Compound	Symmetry	Case	Functional	Result	measured
MgScAlO$_{4}$ (magnesium scandium aluminum oxide)	R3m	substitutional Pb on the Al site, site fraction 1/4	HSE	theoretical widest gap in the density of states around E$_{F}$ 2.124 eV; theoretical E$_{gap}$ (HOMO-LUMO) 0.533 eV; maximum local spin moment 0.186 Bohr magnetons	-
Al$_{7}$As$_{4}$Sb$_{3}$	R3m	-	HSE06@PBE	theoretical widest gap in the density of states around E$_{F}$ 1.145 eV; theoretical E$_{gap}$ (HOMO-LUMO) 1.145 eV	Al7As4Sb3 (alloy, F-43m): band gap = 1.64 eV (film, photocurrent spectrum)